{"compound": "orthorhombic Cu4MoNbTi6", "space_group": "Pmmm", "system": "1 + 1 superlattice", "method": "PET-OMat-S (machine-learned potential)", "cell volume per atom [Å³/atom]": 15.3}
{"compound": "orthorhombic CdMg3Ca2Ba2", "space_group": "Fmmm", "system": "1 + 1 superlattice", "method": "hybrid DFT (HSE06)", "cell volume per atom [Å³/atom]": 36.0}
{"compound": "hexagonal AgCuBa2Sb2", "space_group": "P-6m2", "system": "1 + 1 superlattice", "method": "PET-OMat-S (machine-learned potential)", "bulk elastic modulus [GPa]": 41}
{"compound": "rhombohedral Ni3RuTaTi", "space_group": "R3m", "method": "DFT (PBEsol)", "density of electronic states g(E) within roughly 0.4 eV on either side of the Fermi level [states/eV per atom]": 1.230, "frequency of the highest optical mode at Γ in the computed cell [1/cm]": 399.9}
{"compound": "rhombohedral TiZrMg2O6", "space_group": "R3", "system": "1 + 1 superlattice", "method": "MS-B86bl", "electron effective mass [m_0]": 2.28}
{"compound": "tetragonal InAgPt2", "space_group": "P4/mmm", "method": "SCAN", "remark": "doubtful: it includes the strain energy of another functional's geometry", "formation enthalpy [eV atom⁻¹]": -0.27}
{"compound": "hexagonal CoMnGe", "space_group": "P6_3/mmc", "method": "hybrid DFT (HSE06)", "magnetization M [μB per atom]": 1.49, "experiment": "saturation moment per atom 0.9267 μB (hexagonal Ni2In-type, literature measurement)"}
{"compound": "monoclinic Sn4Ca2Se3S3", "space_group": "P2/c", "system": "2 + 2 superlattice", "method": "hybrid DFT (HSE06)", "cell volume per atom [Å³/atom]": 25.9}
{"compound": "tetragonal Cu4Rh", "space_group": "I4/m", "method": "MACE-MPA-0 (machine-learned potential)", "modulus of rigidity (Hill average) [GPa]": 51.73, "E_VRH [GPa]": 139.4, "second-order elastic constant C11 [GPa]": 208.6, "second-order elastic constant C12 [GPa]": 116.5, "second-order elastic constant C13 [GPa]": 134.0, "second-order elastic constant C33 [GPa]": 183.6}
{"compound": "monoclinic NiTi2ZrSi4", "space_group": "Pm", "method": "DFT-LDA", "density of electronic states g(E) within roughly 0.4 eV on either side of the Fermi level [states/eV per atom]": 0.592}
{"compound": "tetragonal GaAlCoIr2FeMn2", "space_group": "P-4m2", "system": "2 + 2 superlattice", "method": "PET-OMat-S (machine-learned potential)", "second-order elastic constant C44 [GPa]": 128.2, "ν (Hill average)": 0.304, "vL (polycrystal) [km/s]": 5.156, "transverse wave speed cT in a polycrystalline solid [km/s]": 2.738, "Debye temperature (elastic) [K]": 389.0}
{"compound": "rhombohedral ordered ScTe0.5Se0.5", "space_group": "R3m", "method": "PET-OMat-S (machine-learned potential)", "second-order elastic constant C44 [GPa]": 51.89, "ν (Hill average)": 0.268, "vL (polycrystal) [km/s]": 4.802, "transverse wave speed cT in a polycrystalline solid [km/s]": 2.705, "Debye temperature (elastic) [K]": 315.6}
{"compound": "rhombohedral CoCr3Ta2", "space_group": "R-3m", "method": "DFT (PBEsol)", "density of electronic states g(E) within roughly 0.4 eV on either side of the Fermi level [states/eV per atom]": 1.294, "DOS spin polarization near EF [%]": -0.44, "largest atomic spin magnetic moment [μB]": 0.351}
{"compound": "tetragonal Fe2MnSi", "space_group": "P4/mmm", "method": "DFT (PBEsol)", "density [g/cc]": 7.391, "mean nearest-neighbor separation [Å]": 2.491, "unit-cell parameter a [Å]": 3.524, "c [Å]": 3.523, "avg. distance from Si to its 12 NNs [Å]": 2.491}
{"compound": "cubic ZnFe4Ta", "space_group": "F-43m", "method": "mBEEF", "magnetization M [μB per atom]": 1.12}
{"compound": "tetragonal ZnPd4Sr2Ge3", "space_group": "P-4m2", "method": "DFT (PBEsol)", "cell volume per atom [Å³/atom]": 19.2}
{"compound": "tetragonal ordered InSe0.5S0.5", "space_group": "P4/nmm", "system": "4 + 4 superlattice", "method": "DFT-LDA", "remark": "doubtful: the k-mesh, or the interpolation on it, may be too coarse", "density of electronic states g(E) within roughly 0.4 eV on either side of the Fermi level [states/eV per atom]": 0.417}
{"compound": "trigonal Ir2NiSi2", "space_group": "P-3m1", "method": "DFT (PBEsol)", "cell volume per atom [Å³/atom]": 13.3}
{"compound": "tetragonal ZnAuPt2", "space_group": "P4/mmm", "method": "PET-MAD-S 1.6 (machine-learned potential)", "bulk elastic modulus [GPa]": 178}
{"compound": "trigonal ordered ZnSe0.5S0.5", "space_group": "P3m1", "system": "4 + 4 superlattice", "method": "DFT (PBEsol)", "calculated Eg [eV]": 1.32}
{"compound": "AlSbGa2Se4Te2", "space_group": "R3m", "system": "2 + 2 superlattice", "method": "r2SCAN+D3(BJ)", "formation enthalpy [eV atom⁻¹]": -0.46}
{"compound": "hexagonal GaInV4C2", "space_group": "P-6m2", "system": "1 + 1 superlattice", "method": "PBEsol+SOC", "calculated Eg [eV]": 0.00}
{"compound": "monoclinic HfTi2CrN4", "space_group": "Cm", "method": "DFT (PBEsol)", "cell volume per atom [Å³/atom]": 9.6}
{"compound": "WCo", "space_group": "Pmma", "method": "MS-PBEl", "density of electronic states g(E) within roughly 0.4 eV on either side of the Fermi level [states/eV per atom]": 0.831}
{"compound": "ZnSiO3", "space_group": "R3c", "method": "PBEsol+D3", "median optical excitation energy [eV]": 11.37}
{"compound": "monoclinic PdIr2CoGe4", "space_group": "Pm", "method": "DFT (PBEsol)", "formation enthalpy [eV atom⁻¹]": -0.40}
{"compound": "Ga2AlInSe2S2", "space_group": "P3m1", "system": "1 + 1 superlattice", "method": "SevenNet-0+D3(BJ) (machine-learned potential)", "second-order elastic constant C44 [GPa]": 8.07, "ν (Hill average)": 0.266}
{"compound": "wurtzite-derived Mg2PN3", "method": "RS-DDH", "median optical excitation energy [eV]": 11.50}
{"compound": "tetragonal Nb2CaSrO6", "space_group": "P4/mmm", "system": "2 + 2 superlattice", "method": "DFT (PBEsol)", "density of electronic states g(E) within roughly 0.4 eV on either side of the Fermi level [states/eV per atom]": 0.244}
{"compound": "anatase-type SnO2", "space_group": "I4_1/amd", "method": "rigid-ion Morse (force field)", "cell volume per atom [Å³/atom]": 13.2, "experiment": "SnO2 (P42/mnm): volume 11.92 Å³/atom (diffraction)"}
{"compound": "rhombohedral Ga2B2N3Sb", "space_group": "R3m", "method": "r2SCAN+rVV10", "formation enthalpy [eV atom⁻¹]": -0.39}
{"compound": "tetragonal AgAu4Nb", "space_group": "P4/mmm", "method": "DFT (r2SCAN)", "cell volume per atom [Å³/atom]": 17.5}